Simulation summary

## VTaHf5C3 [P3m1]
DFT-r2SCAN results
net spin moment: 0.18 μB per atom

## SmRbO2 [R-3m], +0.75% strain applied along the [0001] axis
DFT-r2SCAN results
net spin moment: 1.25 μB per atom

## Al2Fe9Ge [P-3m1]
DFT-r2SCAN results
net spin moment: 1.82 μB per atom

## Ru2CuPt2Co2 [Pm]
DFT-r2SCAN results
net spin moment: 0.64 μB per atom

## vanadium monotelluride [Cmcm], -1% biaxial strain parallel to (001)
DFT-PBEsol results
net spin moment: 0.00 μB per atom

## VTiZr2S8 [P-3m1], under an applied pressure of 1 GPa
SCAN results
net spin moment: 0.08 μB per atom

## FeNi4In5 [P4/mmm]
DFT-r2SCAN results
remark: doubtful
net spin moment: 0.26 μB per atom

## MnIr4Al5 [P4/mmm]
OFR2 results
net spin moment: 0.13 μB per atom

## Co4Ir3 [R3m], -2% strain applied along the [1-100] axis
HSEsol results
net spin moment: 1.21 μB per atom

## CrCsSb2S7 [C2], 120° spin-spiral state
DFT-PBEsol results
net spin moment: 0.00 μB per atom

## FeYB [P4/nmm], +2% biaxial strain parallel to (001)
DFT (LDA) results
remark: doubtful
net spin moment: 0.00 μB per atom

## GaFe6Ta [P4/mmm], -3% strain applied along the [001] axis
DFT-PBEsol results
net spin moment: 1.41 μB per atom

## CdMn3Se2Te2 [R3m], at 2 GPa
HISS results
remark: not the ground state
net spin moment: 1.88 μB per atom

## Fe2CuAlC [P4/mmm]
DFT-HSE06 results
net spin moment: 0.97 μB per atom

## GaFeLa2C [P4/mmm], same cell size and shape as Sc2FeGaC
vdW-DF2 results
net spin moment: 0.02 μB per atom

## Ni4PdCo2 [I4mm]
DFT-HSE06 results
net spin moment: 1.06 μB per atom

## Fe3CaO4 [Pm-3m], FM configuration
DFT-r2SCAN results
net spin moment: 1.50 μB per atom

## NiPt2Pd3Fe2 [Amm2]
DFT-r2SCAN results
net spin moment: 1.04 μB per atom

## HgMnTe2 [R-3m], collinear uudd ordering
DFT-r2SCAN results
net spin moment: 0.00 μB per atom

## MoCs2I3Br3 [P-3m1], -2% biaxial strain parallel to (0001)
DFT-PBEsol results
net spin moment: 0.22 μB per atom

## Fe2AsI [R3m], under an applied pressure of 4.5 GPa
rev-vdW-DF2 results
net spin moment: 0.49 μB per atom

## MnMoCaP2 [I-4m2]
DFT-PBEsol results
net spin moment: 0.48 μB per atom

## CuPt4Ni3 [P4/mmm], +2% strain applied along the [001] axis
DFT (LDA) results
net spin moment: 0.34 μB per atom

## HoTlSe2 [R-3m]
HISS results
net spin moment: 1.00 μB per atom

## Pd2Ni2Pt4Zn [Imm2], same cell size and shape as MgPt4Ni2Pd2
DFT-HSE06 results
net spin moment: 0.40 μB per atom

## UCuAs2 [P4/nmm]
LDA+SOC results
net spin moment: 0.37 μB per atom
expt.: net moment 0.318 μB/atom (by magnetic measurements, on a single crystal)

## CrZn3Se4 [P-43m], spins alternating (111) planes
DFT-PBEsol results
net spin moment: 0.00 μB per atom

## PtNi [P213]
DFT-HSE06 results
net spin moment: 0.81 μB per atom
expt.: Ni0.5Pt0.5 (alloy, Fm-3m): saturation moment per atom 0.22 μB (average moment per atom)

## Ba3IrO6 [C2/m], -1.2% biaxial strain in the (010) plane
PBEsol+SOC results
net spin moment: 0.24 μB per atom

## β-plutonium sesquioxide
DFT-r2SCAN results
net spin moment: 2.00 μB per atom

## Co5FeMn6 [Immm]
DFT-r2SCAN results
net spin moment: 1.94 μB per atom

## Ni2PdPt2Co3 [Pmmm], +1.2% strain applied along the [001] axis
rSCAN results
net spin moment: 1.10 μB per atom